Calculated properties

| Compound | Symmetry | Case | Method | Result | experiment |
|---|---|---|---|---|---|
| SnSeTe | - | sheet | PBE | density of states within about 0.2 eV of the Fermi level 0.389 states/eV per atom | - |
| Zn₆SSe₅ | R3 | - | r²SCAN | elastic Debye temperature 288.5 K | - |
| ordered ZnS₀.₄Se₀.₄Te₀.₂ | I-4m2 | uniaxially strained by +2% along [001] | PBEsol | mean transverse strain -0.716 % | - |
| CoPdSi2 | P21 | -2.4% uniaxial strain along [100] | PBEsol | density of states within about 0.2 eV of the Fermi level 0.421 states/eV per atom; energy relative to the unstrained cell 3.651 meV/atom; uniaxial stress, positive in tension -3.999 GPa | - |
| ordered CdTe₀.₅Se₀.₅ | P-4m2 | under biaxial strain of -2.4% in the (110) plane | r²SCAN | strain normal to the (110) plane 3.258 % | - |
| BiSbTe₃ | - | sheet, in-plane εxx = εyy = +1.5% | MACE-MPA-0 (machine-learned potential) | energy relative to the unstrained cell 2.927 meV/atom; mean in-plane stress, positive in tension 0.906 N/m | - |
| double perovskite GaAgCs₂Br₆ | Fm-3m | - | HSEsol | calculated smallest direct gap 0.951 eV | - |
| ordered Ta₀.₅Nb₀.₅WS₄ | Cmmm | - | PBE | density of states within about 0.4 eV of the Fermi level 0.437 states/eV per atom | - |
| VTaN₂ | P-6m2 | - | PET-OMAD-S (machine-learned potential) | volume 9.6 Å³ per atom | - |
| CsCl-type MnV | - | under biaxial strain of -3% in the (001) plane | PBEsol | volume 10.9 Å³ per atom | unstrained MnV (Pm-3m): volume = 12.19 Å³/atom (diffraction) |
| Rb2WCl6 | Fm-3m | - | r²SCAN | volume 27.4 Å³ per atom | volume = 27.42 Å³/atom (293 K, diffraction) |
| TiVHfO₆ | P3m1 | at p = 5 GPa | LDA | change in volume -1.666 % | - |